rhombohedral perovskite RbGeI3, under biaxial strain of -1.5% in the (10-10) plane by rSCAN -> mean in-plane stress (negative in compression) -0.282 GPa
ScBi3O6 (space group R3, rhombohedral) by MACE-MPA-0+D3(BJ) (machine-learned potential) -> min. optical phonon freq. at Γ (imag. as negative) 79.10 cm⁻¹
Zn2SnGeO6 (space group R3, rhombohedral) by PBE -> stiffness matrix element C33 262.9 GPa, stiffness matrix element C44 74.04 GPa, Poisson's ratio ν_H in the Hill approximation 0.301, aggregate compressional wave velocity V_P 6.712 km/s, polycrystalline transverse sound velocity 3.581 km/s, θ_D^el 538.1 K
GeFe2O4 (space group Fd-3m, cubic), under biaxial strain of +1.2% in the (110) plane by PBEsol -> mass per unit volume 5.628 g/cm³, mean nearest-neighbour (NN) spacing 1.879 angstrom, d_min(Ge–first shell) 1.790 angstrom, first-shell Ge bond distance (max.) 1.791 angstrom, strain perpendicular to the (110) plane -1.414 % [experiment: unstrained GeFe2O4 (brunogeierite, Fd-3m): density 5.51 g/cm³ (calculated from X-ray cell)]
ZnGeN2 (space group P2_1/c, monoclinic) by WC (remark: doubtful: it includes the strain energy of another functional's geometry) -> formation energy per atom -0.20 eV atom⁻¹
ScPO4 (space group I-4, tetragonal) by revPBE+D3(BJ)-ATM -> electron effective mass 3.09 m0
wurtzite AlP (space group P63mc), +1% biaxial strain in the (0001) plane by revPBE+D3(BJ) (remark: without LO-TO splitting) -> ω_max(Γ) 443 cm⁻¹
Na2VAlO4 (space group C2/m, monoclinic), spins antiparallel between neighbouring (010) planes by PBE -> mean atomic volume 10.2 Å^3/atom
AlB2-type ZrB2 by PBEsol -> mass per unit volume 6.199 g/cm³, mean nearest-neighbour (NN) spacing 2.057 angstrom, lattice parameter a 3.155 angstrom, c 3.508 angstrom, avg. NN distance at the Zr site (12 neighbors) 2.528 angstrom [experiment: density 6.17 g/cm³ (AlB2 type), a = 3.165, c = 3.52 Å (diffraction)]
InAlAsSb (space group Pmm2, orthorhombic) by PBEsol -> formation energy per atom -0.17 eV atom⁻¹
TaNbO4 (space group Pmmm) by r2SCAN -> lattice parameter a 2.882 angstrom, unit-cell parameter b 7.002 angstrom, c 7.008 angstrom, mass per unit volume 7.935 g/cm³, mean nearest-neighbour (NN) spacing 2.005 angstrom, d_min(Nb–first shell) 1.998 angstrom
Se (space group Pmc2_1, orthorhombic), pressure: 4 GPa by rSCAN (remark: doubtful: it includes the strain energy of another functional's geometry) -> enthalpy difference with respect to the P3221 structure 125.3 meV per atom
HfMoS4 (space group Cm, monoclinic) by r²SCAN+D3(BJ) -> mass per unit volume 5.709 g/cm³, mean nearest-neighbour (NN) spacing 2.444 angstrom, lattice parameter a 12.23 angstrom, unit-cell parameter b 3.313 angstrom, c 5.865 angstrom, lattice angle β of the conventional cell 99.79 degrees
YHg (space group Pm-3m, cubic) by PBE -> mass per unit volume 9.277 g/cm³, mean nearest-neighbour (NN) spacing 3.229 angstrom, lattice parameter a 3.728 angstrom, avg. NN distance at the Y site (8 neighbors) 3.229 angstrom [experiment: a = 3.682 Å (diffraction)]
K2S (space group Fm-3m) by GW (G₀W₀@PBE) -> computed band-gap energy 4.23 eV
Ba3TiO5 (space group I4/mcm, tetragonal) by SevenNet-l3i5 (machine-learned potential) -> mean atomic volume 18.4 Å^3/atom
Hf2CSe2 (space group I4/mmm, tetragonal), in the unit cell of Hf2CS2 by r²SCAN+D3(BJ) -> mean nearest-neighbour (NN) spacing 2.399 angstrom, avg. NN distance at the Se site (4 neighbors) 2.756 angstrom
ZrGeO4 (space group Cmmm, orthorhombic), in the unit cell of TiGeO4 by GW (G₀W₀@PBEsol) -> computed band-gap energy 3.60 eV
Mg2ZnO3 (space group Immm, orthorhombic) by PBE -> first-shell O bond distance (max.) 2.172 angstrom
Cu3GeO4 (space group Cm), on the lattice of Sn3GeO4 by rVV10 -> N(E) within ~0.2 eV of E_F 0.773 states/eV per atom, spin polarisation near the Fermi level 2.53 %, largest on-site spin moment 0.090 μB
TlGaS2, 2D sheet by PBEsol+D3(BJ) (remark: doubtful) -> CBM depth below vacuum 4.56 eV
Cr4OS3Br4 (space group Pmm2, orthorhombic) by rev-vdW-DF2 -> lattice parameter a 3.442 angstrom, unit-cell parameter b 4.588 angstrom, c 16.07 angstrom, mass per unit volume 4.186 g/cm³, mean nearest-neighbour (NN) spacing 2.347 angstrom
cubic double perovskite Sr2AlSbO6, uniaxially strained by +2.25% along [110], zero transverse strain by PBE (remark: without LO-TO splitting) -> ω_max(Γ) 754 cm⁻¹
ScCu2InO4 (space group C2/m, monoclinic), under biaxial strain of +3.6% in the (100) plane by PBEsol -> first-shell O bond distance (max.) 1.818 angstrom, strain perpendicular to the (100) plane -2.298 %
Li2GaAlO4 (space group C222_1, orthorhombic), under biaxial strain of +2% in the (001) plane by SevenNet-0+D3(BJ) (machine-learned potential) -> strain energy 3.512 meV per atom, mean in-plane stress (negative in compression) 2.621 GPa
SnGeGaSb3Te8 (space group Pm, monoclinic) by PET-OMat-S (machine-learned potential) -> mean atomic volume 30.9 Å^3/atom
C (space group Fd-3m) by r²SCAN+D3(BJ) -> mean atomic volume 5.6 Å^3/atom [experiment: volume 5.67 Å³/atom (diffraction)]
β-Ga2Se3 (space group Cc, monoclinic), under biaxial strain of -0.5% in the (100) plane by PBE -> mean atomic volume 26.0 Å^3/atom [experiment: unstrained Ga2Se3 (Cc): volume 24.56 Å³/atom (diffraction)]
Sn2Pt2S7Se (space group Cm, monoclinic) by PBEsol -> computed band-gap energy 0.65 eV
TiGe3O8 (space group Immm, orthorhombic), in the unit cell of TiSi3O8 by PBE -> min. optical phonon freq. at Γ (imag. as negative) -80.33 cm⁻¹, mean electronic dielectric constant ε_∞ 4.753
Fe2Pd3 (space group I4/mmm, tetragonal) by PET-OMat-S (machine-learned potential) -> stiffness matrix element C11 144.2 GPa, stiffness matrix element C12 183.1 GPa, stiffness matrix element C13 144.7 GPa, stiffness matrix element C33 182.5 GPa, stiffness matrix element C44 74.99 GPa
4H-SiC, +2.4% equibiaxial strain in (0001), other strain components zero by GW (G₀W₀@PBE) -> computed band-gap energy 2.91 eV [experiment: unstrained SiC (4H, P63mc): band gap 3.1 eV (298 K)]